Simulation summary

1. monoclinic C₅H₅Cl₃Ti in P2₁/m, at 1 GPa: rVV10 atomic volume 13.1 A^3/atom; vs measured: C5H5Cl3Ti (P21/m) at ambient pressure: volume 14.71 Å³/atom (296 K, diffraction)